First-principles data

SnWO₄ (stannous tungstate) (P2/c)
functional: DFT-HSE06
magnetization M: 0.00 μ_B/atom

PbBr₂ (lead dibromide) (Fm3̄m)
functional: r²SCAN+rVV10
lowest optic-mode frequency ω_opt,min: 53 1/cm
maximum zone-center phonon frequency with LO-TO splitting: 135 1/cm

C15 NaPt₂ (Fd3̄m)
functional: DFT-r2SCAN
width of the photon-energy interval showing hyperbolic behaviour: 0.00 eV
C*ab: 8
lightness index L*: 89
CIELAB a*: -2
CIELAB yellow-blue coordinate b*: 7
smallest principal plasma frequency ħω_p: 5.55 eV

UMoB2 (Pnma)
functional: DFT-r2SCAN
volume: 12.9 A^3/atom

LiMgPdPt (F-43m)
functional: DFT-r2SCAN
electrical resistivity due to phonon scattering at room temperature in the direction of highest conductivity, calculated with r²SCAN: 2.89 μΩ-cm
maximum-to-minimum directional resistivity ratio from the r²SCAN functional: 1
ρph(77 K) from Ziman's formula with r2SCAN: 0.53 μΩ-cm
phonon-limited (1/ρ)(dρ/dT) at room temperature from r2SCAN: 0.37 % per K
τ_Drude (300 K, r2SCAN): 34.9 fs
r2SCAN plasma frequency: 6.96 eV

CaRe₂O₈ (calcium perrhenate) (P4/nnc)
functional: DFT-HSE06
ΔHf: -2.00 eV per atom

KCuH₃ (I4/mmm)
functional: DFT-HSE06
theoretical Eg^dir: 1.21 eV

Li₄CdO₃ (I4̄m2)
functional: the Bethe-Salpeter equation (on r²SCAN's bands)
BSE binding energy of the lowest singlet exciton: 0.650 eV
energy separation from S1 to the first bright excitonic state: 0.000 meV
total oscillator strength density of the lowest-lying bright exciton: 1.91 per nm³
oscillator strength of the first bright exciton along its strongest polarization direction: 2.9 per nm³
energy of the lowest singlet exciton relative to the lowest triplet: 157.8 meV

Y₃Pd₂Pt₄In₃ (I4/mmm), pH: 7
functional: a Pourbaix diagram (r²SCAN, with tabulated energies of ions and oxides)
ΔG_pbx (pH 7, 1.23 V): 3.24 eV per atom
atomic fraction lost to dissolution or gas evolution at pH 7 and 1.23 V (excluding O and H): 8 %
volume of oxygen-bearing solid decomposition products relative to the original volume at 1.23 V and pH 7: 1.4

perovskite strontium hafnium sulfide
functional: an independent-particle absorption spectrum (r²SCAN, shifted to HSE06's gap)
ε∞ (IPA): 6.48
Δn(ω→0) in the IPA: 0.137
zero-frequency IPA refractive index n(0): 2.55
spread in the absorption edge across light polarizations: 0.38 eV
theoretical optical absorption edge minus bandgap: 0.98 eV

K2TlPO4 (Imm2)
functional: HSE06 with spin-orbit coupling
fraction of the CBM spin texture along a single axis (HSE06): 75 %
CB-edge spin splitting Δc from HSE06: 5 meV
HSE06+SOC band gap: 4.79 eV
single-axis spin fraction at the valence band edge in HSE06: 86 %
HSE06 spin splitting at the valence band maximum: 3 meV
HSE06 Rashba coefficient αR at the CBM: 0.11 eV Å

KCaP (P6₃/mmc)
functional: DFT-r2SCAN
magnetization M: 0.00 μ_B/atom

Ca3Ir4Al4 (I-43m)
functional: DFT-r2SCAN
volume: 20.1 A^3/atom

CuS (cupric sulfide) (F4̄3m)
functional: DFT-PBEsol
calculated density: 4.72 g/cc
DOS at the Fermi level: 0.80 per eV per atom
measured: CuS (covellite, P63/mmc): density = 4.68 g/cm³ (specific gravity)

ZnInGaSe₄ (I4̄)
functional: r²SCAN's harmonic phonons
zero-point correction to Eg from r2SCAN phonons, excluding lattice expansion: -68 meV
band gap renormalization at room temperature (fixed lattice, r2SCAN phonons): -180 meV

HgCl₄ (I4/m)
functional: DFT-HSE06
theoretical Eg^dir: 1.08 eV